First-principles data

1. Hf3GeO8 (C2/m), on the lattice of Ti3GeO8: DD-r2SCANH (remark: doubtful: the cells may differ in a second way, such as a distortion that only some of them made, so their differences needn't come from the stated change) calculated direct band gap 6.022 eV
2. BaWSe4 (I41/amd), -2% biaxial strain in the (001) plane: GGA-PBEsol calculated direct band gap 0.884 eV
3. AgAlSe2 (R-3m): rMS-RPBEl calculated direct band gap 0.672 eV [experimental value: AgAlSe2 (I-42d): band gap 2.55 eV]
4. chalcopyrite CdGeP₂, -1.5% [001] uniaxial strain: GGA-PBEsol calculated direct band gap 0.816 eV [experimental value: unstrained CdGeP2 (I-42d): band gap 1.8 eV]